Simulation summary

B1 HfN | LAK | length of lattice vector a 4.558 angstrom; vs observed: a = 4.525 Å
Tl4Nb2S11 (P-1, No. 2) | optB88-vdW | cell volume per atom 26.1 Å^3/atom; vs observed: volume = 25.44 Å³/atom (diffraction)
MnPSe3 (R-3, No. 148) | rev-vdW-DF2 | cell volume per atom 23.0 Å^3/atom
filled skutterudite CeOs4P12 | revPBE+D3 | bulk modulus B 200 GPa; vs observed: bulk modulus = 150 GPa (filled skutterudite, LaFe4P12 type, x-ray diffraction)
KYbW2O8 (C2/c) | r2SCAN+rVV10 | cell volume per atom 12.7 Å^3/atom
gamma-CuCl | optB88-vdW | E_form -0.57 eV per atom; vs observed: formation enthalpy = -137.2 kJ/mol
lawrencite (FeCl2) (R-3m, No. 166) | PBE0 | spin moment at the Fe site 3.62 Bohr magnetons; vs observed: ordered moment = 4.4 μB (hexagonal, for Fe, neutron diffraction)
CuAu-I-type MnPt | PBE0 | spin moment at the Mn site 4.31 Bohr magnetons; vs observed: ordered moment = 4.3 μB (powder, for Mn, 295 K, neutron diffraction)